SiAs$_2$ (silicon diarsenide) in Pnma, No. 62 / r2SCAN+D4 / formation energy: -0.11 eV per atom; vs experimental value: SiAs2 (Pbam): formation enthalpy = -11.1 kJ/mol, or -0.03835 eV/atom (298 K, direct synthesis drop calorimetry)
Mg3 Ni1 O4 in Pm-3m, No. 221 / r²SCAN / formation energy: -2.56 eV per atom
Ta2Re in P-3m1 / r²SCAN / formation energy: -0.29 eV per atom
Ti3Ni2Zn3 in R-3m / r²SCAN / formation energy: -0.30 eV per atom